Computed values

Task: estimate the DFT (PBE) result for In1 N4 Sc1 Y2 [R3m] ((0001)-plane biaxial strain: -4.5%).
Answer: volume per atom 12.6 Å^3/atom

Task: estimate the DFT (PBE) result for RuPdGe2 [P21] (+1.2% biaxial strain in the (001) plane).
Answer: volume per atom 15.2 Å^3/atom

Task: estimate the MACE-MPA-0+D3(BJ) (machine-learned potential) result for S6 Si2 Sn1 [C2].
Answer: volume per atom 22.8 Å^3/atom

Q: What does DFT-LDA give for Al6 Co2 Rh1 [P4/mmm] (at a pressure of 4 GPa)?
A: The volume per atom is 14.5 Å^3/atom.

Task: estimate the r2SCAN meta-GGA result for N2 Ti1 Zr1 [Cmmm] ((010)-plane biaxial strain: +0.5%).
Answer: volume per atom 10.9 Å^3/atom

Task: estimate the MACE-MPA-0 (machine-learned potential) result for O6 P2 Zn1 [C2/c].
Answer: volume per atom 12.1 Å^3/atom
Experiment gives O6 P2 Zn1 (C2/c) a volume of 11.31 Å³/atom (diffraction).

Q: What does DFT (PBE) give for rock salt ZrN [Fm-3m] (remark: doubtful)?
A: The volume per atom is 12.1 Å^3/atom.
In the lab, it shows a volume of 11.99 Å³/atom (diffraction).

Task: estimate the DFT (PBE) result for Al8 Co2 Fe3 [I-43m].
Answer: volume per atom 13.1 Å^3/atom